| crystal | space group | theory | volume per atom [A^3/atom] | observed |
|---|---|---|---|---|
| AuAg | P4/mmm | DFT-LDA | 16.4 | - |
| CsCl-type BePd | - | DFT (PBEsol) | 11.0 | volume = 11.13 Å³/atom (diffraction) |